- orthorhombic Pt₂CuZn (space group Cmmm): TM heat of formation -0.37 eV atom⁻¹
- monoclinic CaCoS₂O₈ (space group C2/m), 120° spin spiral: HSE06 hybrid DFT net spin moment 0.00 Bohr magnetons per atom
- orthorhombic Zr₃Bi₂Sb (space group Cmcm): DFT (PBEsol) heat of formation -0.58 eV atom⁻¹
- orthorhombic B₄BiAsSb₂ (space group Amm2), +1.6% (001) biaxial strain, out-of-plane dimension fixed: r2SCAN meta-GGA absorption edge at α = 10 μm⁻¹ 2.489 eV, optical reflectivity at a wavelength of 589 nm 36.00 %, optical constant n at 589 nm 3.996, extinction coefficient k at 589 nm 0.111, optical constant n at 193 nm 1.647, extinction coefficient k at 193 nm 3.196
- orthorhombic NbCrMo₄ (space group Cmmm): HSE06 hybrid DFT average DOS within approximately ±0.2 eV of the Fermi level 0.449 states/eV per atom, shear modulus (VRH average) 118.6 GPa, Hill-averaged Young's modulus 309.4 GPa, Poisson's ratio (Voigt–Reuss–Hill average) 0.304, longitudinal wave speed cL in a polycrystal 6.590 km/s, polycrystalline transverse sound velocity 3.498 km/s
- orthorhombic MgAg₂GeSe₄ (space group Ama2): BEEF-vdW (remark: doubtful: it includes the strain energy of another functional's geometry) heat of formation -0.35 eV atom⁻¹
- cubic CoCuAl (space group F4̄3m): rSCAN average DOS within approximately ±0.2 eV of the Fermi level 0.841 states/eV per atom, mean magnitude of the group velocity on the Fermi surface 3.051 10⁵ m/s
- Ge2Sn2S5Se3 (space group P3m1), at 2 GPa: rev-vdW-DF2 (remark: doubtful: the gap is so narrow that the bands may be crossed or inverted) calculated bandgap 0.05 eV
- monoclinic Cd₃Zn₃S₂Se₄ (space group Cm): r2SCAN meta-GGA hole effective mass mh* harmonically averaged over directions 0.357 mₑ
- cubic CsNa₂Bi (space group Fm3̄m): r2SCAN meta-GGA hole effective mass mh* harmonically averaged over directions 0.177 mₑ, shear modulus (VRH average) 8.56 GPa, Hill-averaged Young's modulus 21.99 GPa, elastic constant C11 35.91 GPa, elastic constant C12 7.51 GPa
- tetragonal Pb₅S₂SeTe₂ (space group I4mm), 2 GPa: HSEsol calculated direct band gap 0.615 eV
- CuAg3V4O12 (space group Immm), +3% biaxial strain in the (001) plane: r2SCAN meta-GGA (remark: doubtful: the average over energy may be far from the value at the Fermi level itself, and can even change the other way) average DOS within approximately ±0.4 eV of the Fermi level 0.377 states/eV per atom
- tetragonal Pd₂AgSn (space group P4/mmm): MACE-MPA-0 (machine-learned potential) mean atomic volume 17.3 Å3/atom
- trigonal Co₂Ga₂Ge (space group P3̄m1): r²SCAN+rVV10 average DOS within approximately ±0.2 eV of the Fermi level 0.634 states/eV per atom
- rhombohedral MgMnIn₄Se₈ (space group R3m): PET-OMat-S (machine-learned potential) (remark: not the ground state) shear modulus (VRH average) 16.90 GPa, Hill-averaged Young's modulus 45.53 GPa, elastic constant C11 83.72 GPa, elastic constant C12 38.73 GPa, elastic constant C13 30.77 GPa, elastic constant C33 80.14 GPa
- monoclinic Sr₃Li₄Si₂ (space group C2/m): SG4 calculated bandgap 0.00 eV
- orthorhombic Fe₁₀AlGa₅ (space group Immm): DFT (PBEsol) theoretical density 8.055 g/cm3, average nearest-neighbour interatomic distance 2.521 Å, length of lattice vector a 7.143 Å, unit-cell edge length b 7.294 Å, c 7.391 Å, mean distance d_avg of the 12 nearest atoms from the Al site 2.588 Å
- orthorhombic RhCu₅ (space group Amm2): TM calculated bandgap 0.00 eV
- RhCu4Ag4 (space group I4/mmm): r2SCAN meta-GGA average DOS within approximately ±0.2 eV of the Fermi level 0.346 states/eV per atom
- PdS (space group P63/mmc), -1% biaxial strain in the (0001) plane: DFT (PBEsol) mean atomic volume 15.6 Å3/atom [lab value: unstrained PdS (P42/m): volume 17.07 Å³/atom (diffraction)]
- cubic CsRbLaRuO₆ (space group F4̄3m): MACE-MPA-0 (machine-learned potential) heat of formation -1.84 eV atom⁻¹
- tetragonal PtPd₂Tl (space group P4/mmm): optB88-vdW wavenumber of the lowest-lying optical phonon at the Brillouin zone centre (negative if imaginary) 85.19 cm-1
- tetragonal YCdAsO (space group P4/nmm): DFT (PBEsol) wavenumber of the lowest-lying optical phonon at the Brillouin zone centre (negative if imaginary) 45.98 cm-1
- triclinic C₂₂H₂F₁₀O₂Se₃ (space group P1̄): optB86b-vdW hole effective mass mh* harmonically averaged over directions 7.072 mₑ